First-principles data

HSE predicts that AgCsTe (Pmma) has a calculated energy band gap of 2.2 eV. r²SCAN gives Nb<sub>2</sub>AgSe<sub>4</sub> (Cmce) a calculated energy band gap of 0.0 eV. HSE gives CaTe2O5 (Pbcn) a calculated energy band gap of 3.9 eV. HSE gives Sr3SiO (Pnma) a calculated energy band gap of 0.8 eV. When Sr3SiO (Pnma) is measured, the optical gap is 0.84 eV (from a Tauc plot for a direct gap, at room temperature, by diffuse reflectance, on a pressed powder). HSE gives Ca<sub>2</sub>As<sub>7</sub>I (P2<sub>1</sub>3) a calculated energy band gap of 1.9 eV. r²SCAN gives ordered Hf<sub>0.875</sub>Ti<sub>0.125</sub>O<sub>2</sub> (P1) a calculated energy band gap of 3.5 eV. DD-RSH-CAM with spin-orbit coupling predicts that ordered LiCaSb<sub>0.75</sub>As<sub>0.25</sub> (Pmn2<sub>1</sub>) has a calculated energy band gap of 1.3 eV. HSE gives VTiCa<sub>2</sub>O<sub>6</sub> (P2<sub>1</sub>/c) a calculated energy band gap of 2.0 eV.